Computed values

[r²SCAN] Cu₂SrSiS₄ (space group P4̄2c), under an applied pressure of 6 GPa: average volume per atom = 19.6 A^3/atom
[r²SCAN] Pb₃GeSi₁₀ (space group R3m): average volume per atom = 24.0 A^3/atom
[PBEsol] V3B2 (space group P4/mbm), +1.6% biaxial strain in the (001) plane: average volume per atom = 9.9 A^3/atom; vs observed: unstrained V3B2 (P4/mbm): volume 10.02 Å³/atom (diffraction)
[r²SCAN+D3(BJ)] C22F14 (space group C2/m), at 4 GPa: average volume per atom = 10.4 A^3/atom; vs observed: C22F14 (C2/m) at ambient pressure: volume 12.50 Å³/atom (diffraction)
[PBEsol] Al₂CdMn (space group I4/mmm) (remark: not the ground state; doubtful): average volume per atom = 15.0 A^3/atom
[TM] NiPtBa₂S₆ (space group Fm3̄m), under an applied pressure of 3 GPa: average volume per atom = 20.2 A^3/atom
[r²SCAN] SnTi₃ (space group Pm3̄m), (110) biaxial strain, ε = -1.2%: average volume per atom = 17.6 A^3/atom
[SCAN+rVV10] gamma-AlTi (space group P4/mmm), ε_[001] = -1%, uniaxial: average volume per atom = 15.9 A^3/atom
[rVV10] YBrClI (space group P1̄): average volume per atom = 30.5 A^3/atom
[PBEsol] Zn₃FeHf₄ (space group P4/mmm), antiferromagnetic order between adjacent (001) planes: average volume per atom = 16.7 A^3/atom
[MACE-MPA-0 (machine-learned potential)] Pd₄Ru₃Fe₈Mn (space group P4mm): average volume per atom = 13.3 A^3/atom
[PBEsol] Mg4Sn4TeSSe6 (space group Cm): average volume per atom = 27.2 A^3/atom
[r²SCAN] Cu₈Ir (space group I4/mmm): average volume per atom = 11.9 A^3/atom
[HSE06] PbAg₂SiSe₂Te₂ (space group C2): average volume per atom = 28.9 A^3/atom
[PBEsol] Fe₅Nb₄Sc (space group P4/mmm): average volume per atom = 14.0 A^3/atom
[EAM (force field)] Ta4Au (space group Fmmm) (remark: doubtful: it relaxed to a cell whose proportions differ from the given one's by over 8%): average volume per atom = 18.2 A^3/atom
[HSE06+D3] HfSn3S6Se2 (space group P3m1): average volume per atom = 24.2 A^3/atom
[r²SCAN] Mn₃CrMo₄ (space group P4/mmm) (remark: doubtful): average volume per atom = 14.1 A^3/atom
[MACE-MPA-0 (machine-learned potential)] SbGaO₂Se (space group P4mm), (001) biaxial strain, ε = -0.75%: average volume per atom = 16.9 A^3/atom
[MACE-MPA-0 (machine-learned potential)] α-B₂O₃: average volume per atom = 10.2 A^3/atom; vs observed: volume 9.05 Å³/atom (diffraction)
[PBEsol] AlPd₃PtNi₃ (space group C2/c): average volume per atom = 13.0 A^3/atom
[SevenNet-0 (machine-learned potential)] BiSn₃Ni₄ (space group Cm): average volume per atom = 17.9 A^3/atom
[r²SCAN] high-temperature BaSiO₃, (001) biaxial strain, ε = -2.4%: average volume per atom = 15.7 A^3/atom
[HSE06] Pb4Sn2S3Se3 (space group Cm), -0.5% biaxial strain in the (100) plane: average volume per atom = 27.6 A^3/atom
[rev-vdW-DF2] ZnMgLi₂F₆ (space group P4/mmm): average volume per atom = 12.3 A^3/atom
[r²SCAN] Al₂Ga₂Sc₃N₇ (space group R3m), ε_[112̄0] = +2.4%, uniaxial: average volume per atom = 10.1 A^3/atom
[CHGNet 0.3.0 (machine-learned potential)] Ni₅CoO₈ (space group F4̄3m): average volume per atom = 10.2 A^3/atom
[MACE-MPA-0 (machine-learned potential)] Hf₃Ba₄O₁₀ (space group I4/mmm): average volume per atom = 15.8 A^3/atom
[SevenNet-0 (machine-learned potential)] PdRuSi (space group P4/nmm) (remark: doubtful: it relaxed to a cell whose proportions differ from the given one's by over 8%): average volume per atom = 14.5 A^3/atom
[r²SCAN] Sn₃Ni₄CoY₂ (space group P4̄m2): average volume per atom = 18.1 A^3/atom
[MS2] Mg2Ta2Sc (space group I4/mmm): average volume per atom = 19.8 A^3/atom
[SCAN+rVV10] Nb₂BiTe₃ (space group P3̄m1): average volume per atom = 24.7 A^3/atom